Sc4Ir3 intermetallic (space group R-3m) by PET-OMat-S (machine-learned potential) -> mean atomic volume 18.9 Å³/atom
magnesium vanadium oxide (MgVO3) (space group Cmcm) by HSE06 -> mean atomic volume 13.8 Å³/atom; vs experiment: MgVO3 (Cmmm): volume = 13.88 Å³/atom (diffraction)
ordered Sn0.5Si0.5O2 (space group Cc) by r²SCAN -> mean atomic volume 16.3 Å³/atom
Ag4AlGa3Te8 (space group P1) by GGA-PBEsol -> mean atomic volume 28.9 Å³/atom
Ir5Pd intermetallic (space group P4/mmm) by r²SCAN -> mean atomic volume 14.4 Å³/atom
Cr4Fe (space group I4/m) by GGA-PBEsol -> mean atomic volume 11.0 Å³/atom
Ag2HgGeS3Te (space group Cm) by r²SCAN -> mean atomic volume 25.0 Å³/atom
ordered AgGaSe1.75S0.25 (space group P1) by HSE06 -> mean atomic volume 24.8 Å³/atom
HfZrPd2Ge2 (space group Pmn21) by r2SCAN+D3(BJ)+SOC -> mean atomic volume 16.7 Å³/atom
Pt8Au (space group Immm) by GGA-PBEsol -> mean atomic volume 15.2 Å³/atom
RbKCdSn intermetallic (space group Amm2) by PBEsol+D3 -> mean atomic volume 37.2 Å³/atom
ordered Mo1.5W1.5Al4 (space group Amm2) by PET-MAD-S 1.6 (machine-learned potential) -> mean atomic volume 15.2 Å³/atom
rhodium manganese selenide (RhMn3Se8) (space group P-3m1) by r2SCAN+rVV10 -> mean atomic volume 20.4 Å³/atom
TaMo6 intermetallic (space group R-3m) by GGA-PBEsol -> mean atomic volume 15.6 Å³/atom
ordered Y2NiAl0.75Ga0.25 (space group I4/mmm) by SevenNet-l3i5 (machine-learned potential) -> mean atomic volume 21.4 Å³/atom
cobalt nickel silicide (CoNiSi) (space group Pnma) by GGA-PBEsol -> mean atomic volume 10.4 Å³/atom
silver mercury bromide (Ag2HgBr4) (space group I-4) by GGA-PBEsol -> mean atomic volume 30.4 Å³/atom
CuHg2BSe3S (space group P1) by PET-MAD-S 1.6+D3(BJ) (machine-learned potential) -> mean atomic volume 21.3 Å³/atom
Sr2Ag3In6 (space group P-62m) by GGA-PBEsol -> mean atomic volume 25.6 Å³/atom
YCu2AlGa (space group Fmm2) by GGA-PBEsol -> mean atomic volume 16.8 Å³/atom
ordered Mo0.5W0.5Si3C4 (space group Amm2) by GGA-PBEsol -> mean atomic volume 11.1 Å³/atom
La2TiN2TeS (space group I4mm) by GGA-PBEsol -> mean atomic volume 19.4 Å³/atom
InAsSnS (space group R3m) by r²SCAN -> mean atomic volume 27.5 Å³/atom
ordered W0.5Mo0.5Ge0.5Si1.5 (space group Cmcm) by GGA-PBEsol -> mean atomic volume 13.7 Å³/atom
B8P6SbAs (space group Amm2) by HSE06 -> mean atomic volume 12.5 Å³/atom
YTaO4 (space group Pmn21) by HSE06 -> mean atomic volume 12.7 Å³/atom; vs experiment: YTaO4 (P2/c): volume = 12.22 Å³/atom (diffraction)
Ni8Cu3 intermetallic (space group C2/m) by PET-OMat-S (machine-learned potential) -> mean atomic volume 11.0 Å³/atom
ordered Cd0.875Hg0.125O (space group Cmmm) by rev-vdW-DF2 -> mean atomic volume 13.5 Å³/atom
lanthanum iron cobalt boride (LaFeCoB2) (space group I-4m2) by GGA-PBEsol -> mean atomic volume 13.0 Å³/atom
strontium copper oxide (Sr2Cu2O3) (space group C2/m) by HSE06 -> mean atomic volume 18.5 Å³/atom
Co2Ni3Al5 intermetallic (space group C2/m) by r²SCAN -> mean atomic volume 11.6 Å³/atom
potassium manganese chloride (KMnCl3) (space group P2_1/m) by HSE06 (remark: not the ground state) -> mean atomic volume 32.2 Å³/atom